Task: estimate the HSE06@PBE result for lithium nitrate (LiNO₃) [R3̄c].
Answer: calculated smallest direct gap 5.524 eV

Task: estimate the DFT-PBEsol result for Ruddlesden-Popper distrontium titanate.
Answer: static dielectric constant 59.3
When it is measured, the static permittivity is 37.4 (Ruddlesden-Popper n=1, ceramic, 300 K, dielectric measurement).

Task: estimate the rigid-ion Morse (force field) result for Ba2ZrTiO6 [P4/mmm] (+2% biaxial strain in the (100) plane).
Answer: energy relative to the unstrained cell 11.34 meV/atom and mean in-plane stress, positive in tension 6.380 GPa

Task: estimate the r2SCANh result for half-Heusler BiCoZr.
Answer: calculated band gap 1.59 eV

Task: estimate the rev-vdW-DF2 result for Zn3In2S6 [P3m1] (+0.75% uniaxial strain along [1-100]).
Answer: calculated band gap 0.00 eV
When unstrained Zn3In2S6 (P3m1) is measured, the band gap is 2.8 eV (optical absorption).

Q: What does MACE-MPA-0 (machine-learned potential) give for NbO₆Pb₂Sc [Pmm2] (-1.6% axial strain in the [010] direction)?
A: The volume is 14.5 Å³ per atom.

Task: estimate the DFT (r2SCAN) result for Al₃AsBi₃In [Cm] ((001) biaxial strain, ε = -1.2%).
Answer: energy relative to the unstrained cell 2.367 meV/atom and mean in-plane stress, positive in tension -1.036 GPa

Task: estimate the Stillinger-Weber (force field) result for CdHgS₄Zn₂ [P3m1] (+3% (0001) biaxial strain, out-of-plane dimension fixed).
Answer: energy relative to the unstrained cell 23.10 meV/atom and mean in-plane stress, positive in tension 5.245 GPa